First-principles data

cubic Li4Cl3Br in Pm-3m
functional: TASK
computed largest eigenvalue gap in the neighborhood of the Fermi level: 8.895 eV
computed HOMO-LUMO gap: 8.895 eV

triclinic ZnLiBO3 in P-1, Ga on the B site (site 2 of 2), site fraction 1/8
functional: PBE0
computed largest eigenvalue gap in the neighborhood of the Fermi level: 5.809 eV
computed HOMO-LUMO gap: 5.809 eV

In8P3As5 in R3m, neutral As vacancy (site 5 of 5), 48-atom cell
functional: r²SCAN0
remark: doubtful
computed largest eigenvalue gap in the neighborhood of the Fermi level: 0.242 eV
total spin magnetic moment of the cell: 1 μB

cubic CuBC4N4 in P-43m
functional: DD-r²SCANH
computed largest eigenvalue gap in the neighborhood of the Fermi level: 6.295 eV
computed HOMO-LUMO gap: 6.295 eV

monoclinic CrAgSrSe3 in P21/m
functional: HSE06
computed largest eigenvalue gap in the neighborhood of the Fermi level: 0.897 eV
computed HOMO-LUMO gap: 0.897 eV
max. atomic spin moment ms: 3.209 μB

SnS2 in Fd-3m, Si substituting for Sn, 25% Si
functional: HSE06
computed largest eigenvalue gap in the neighborhood of the Fermi level: 1.756 eV
computed HOMO-LUMO gap: 1.756 eV
observed: SnS2 (P-3m1): band gap = 2.22 eV (single crystal, n-type, grown by chlorine vapor transport)

corundum-type In2S3, As on the In site, site fraction 1/12
functional: GW (G0W0 from r²SCAN)
computed largest eigenvalue gap in the neighborhood of the Fermi level: 1.444 eV
computed HOMO-LUMO gap: 1.444 eV
observed: undoped In2S3 (β, I41/amd): band gap = 2.0 eV

cubic V2HfO7 in Pa-3, In on the Hf site, site fraction 1/4
functional: HISS
computed largest eigenvalue gap in the neighborhood of the Fermi level: 4.752 eV
computed HOMO-LUMO gap: 0.000 eV
total spin magnetic moment of the cell: 1 μB
max. atomic spin moment ms: 0.082 μB

orthorhombic In2STe2 in Fdd2, neutral native S interstitial, 30-atom simulation cell
functional: LDA
computed largest eigenvalue gap in the neighborhood of the Fermi level: 0.944 eV
computed HOMO-LUMO gap: 0.944 eV

monoclinic BeRbI3 in C2/m, neutral interstitial Xe, 30-atom simulation cell
functional: DD-RSH-CAM
computed largest eigenvalue gap in the neighborhood of the Fermi level: 6.056 eV
computed HOMO-LUMO gap: 6.056 eV

monoclinic VInO4 in C2/m, Ag on the In site (site 2 of 2), site fraction 1/4
functional: RS-DDH
computed largest eigenvalue gap in the neighborhood of the Fermi level: 2.704 eV
computed HOMO-LUMO gap: 2.426 eV
total spin magnetic moment of the cell: 2 μB
max. atomic spin moment ms: 0.870 μB

trigonal Zn2Cd2SeTe3 in P3m1
functional: HSE06
computed largest eigenvalue gap in the neighborhood of the Fermi level: 1.063 eV
computed HOMO-LUMO gap: 1.063 eV

AgC2N3 in Pnma, Se substituting for C (site 2 of 2), 1 in 16
functional: PBEsol
computed largest eigenvalue gap in the neighborhood of the Fermi level: 1.551 eV
computed HOMO-LUMO gap: 1.097 eV

orthorhombic Al4CO4 in Cmc21, P on the C site, site fraction 1/6
functional: HSE06
computed largest eigenvalue gap in the neighborhood of the Fermi level: 4.774 eV
computed HOMO-LUMO gap: 0.000 eV

SrSn2Te3 in Pmc21, neutral Te-on-Sn antisite (6-fold site), 24-atom cell
functional: HSE06
computed largest eigenvalue gap in the neighborhood of the Fermi level: 0.400 eV
computed HOMO-LUMO gap: 0.400 eV
total spin magnetic moment of the cell: 2 μB
max. atomic spin moment ms: 0.634 μB

orthorhombic PbSe3 in Pnma, neutral Pb vacancy, 32-atom simulation cell
functional: r²SCAN+rVV10
computed largest eigenvalue gap in the neighborhood of the Fermi level: 0.215 eV
computed HOMO-LUMO gap: 0.000 eV

orthorhombic HgMgSe2 in Pmn21
functional: AM05
computed largest eigenvalue gap in the neighborhood of the Fermi level: 0.493 eV
computed HOMO-LUMO gap: 0.493 eV

monoclinic AlGa7P3As5 in Cm, S on the As site (site 4 of 5), site fraction 1/10
functional: HSE06
computed largest eigenvalue gap in the neighborhood of the Fermi level: 1.769 eV
computed HOMO-LUMO gap: 0.000 eV

orthorhombic ZnSrO2 in Pna21
functional: B3LYP
computed largest eigenvalue gap in the neighborhood of the Fermi level: 3.945 eV
computed HOMO-LUMO gap: 3.945 eV
observed: ZnSrO2 (Pnma): band gap = 3.95 eV (nanostructure, optical absorption edge)

monoclinic Ga4InAs5 in Cm
functional: r2SCAN
computed largest eigenvalue gap in the neighborhood of the Fermi level: 0.417 eV
computed HOMO-LUMO gap: 0.417 eV
observed: Ga0.8In0.2As (alloy, F-43m): band gap = 1.13 eV (film, 300 K, direct; epitaxial single crystal on (100) GaAs, n = 1e17-1e18 cm-3, electroreflectance)

triclinic Bi2Sb4Se4Te5 in P1, P on the Sb site (site 3 of 4), site fraction 1/8
functional: r²SCAN+rVV10
computed largest eigenvalue gap in the neighborhood of the Fermi level: 0.274 eV
computed HOMO-LUMO gap: 0.274 eV

monoclinic GaCrInF6 in C2, neutral F vacancy (site 1 of 3), 27-atom simulation cell
functional: HSE06
computed largest eigenvalue gap in the neighborhood of the Fermi level: 2.460 eV
computed HOMO-LUMO gap: 2.460 eV
total spin magnetic moment of the cell: 11 μB
max. atomic spin moment ms: 3.355 μB

trigonal Nb6Mg3O11 in P-3m1, Ag on the Nb site, site fraction 1/12
functional: r²SCAN+rVV10
computed largest eigenvalue gap in the neighborhood of the Fermi level: 0.207 eV
computed HOMO-LUMO gap: 0.207 eV

O1-NiO2 in P-3m1, Cd substituting for Ni, 11.1% Cd
functional: HSE06+D3(BJ)
computed largest eigenvalue gap in the neighborhood of the Fermi level: 0.857 eV
computed HOMO-LUMO gap: 0.857 eV
total spin magnetic moment of the cell: 2 μB
max. atomic spin moment ms: 0.332 μB

monoclinic TaOCl2Br in C2/m
functional: DD-r²SCANH
computed largest eigenvalue gap in the neighborhood of the Fermi level: 4.769 eV
computed HOMO-LUMO gap: 4.769 eV

orthorhombic NiMg2O4 in Imma, Pt on the Ni site, site fraction 1/4
functional: DD-r²SCANH
computed largest eigenvalue gap in the neighborhood of the Fermi level: 1.864 eV
computed HOMO-LUMO gap: 1.864 eV

alpha-MoNiO4, Au on the Mo site (site 2 of 2), site fraction 1/4
functional: DSH
computed largest eigenvalue gap in the neighborhood of the Fermi level: 1.049 eV
computed HOMO-LUMO gap: 1.049 eV
total spin magnetic moment of the cell: 7 μB
max. atomic spin moment ms: 1.826 μB
observed: undoped MoNiO4 (C2/m): optical gap = 2.81 eV (powder, UV-Vis diffuse reflectance)

AgNCO in P21/m, Mn substituting for Ag, 1 in 8
functional: DSH
computed largest eigenvalue gap in the neighborhood of the Fermi level: 3.240 eV
computed HOMO-LUMO gap: 2.082 eV
total spin magnetic moment of the cell: 4 μB
max. atomic spin moment ms: 4.061 μB

Sn2PtS2Se4 in P3m1
functional: HISS
computed largest eigenvalue gap in the neighborhood of the Fermi level: 0.998 eV
computed HOMO-LUMO gap: 0.998 eV

orthorhombic TiYNO2 in I212121
functional: r²SCAN+rVV10
computed largest eigenvalue gap in the neighborhood of the Fermi level: 1.731 eV
computed HOMO-LUMO gap: 1.731 eV

monoclinic Al8P5As3 in Cm, Si on the As site (site 2 of 2), Si doping level: 16.7%
functional: HSE06
computed largest eigenvalue gap in the neighborhood of the Fermi level: 1.899 eV
computed HOMO-LUMO gap: 0.000 eV

PdSe2O5 in C2/c, Ag substituting for Pd, 1 in 4
functional: rVV10
computed largest eigenvalue gap in the neighborhood of the Fermi level: 0.958 eV
computed HOMO-LUMO gap: 0.118 eV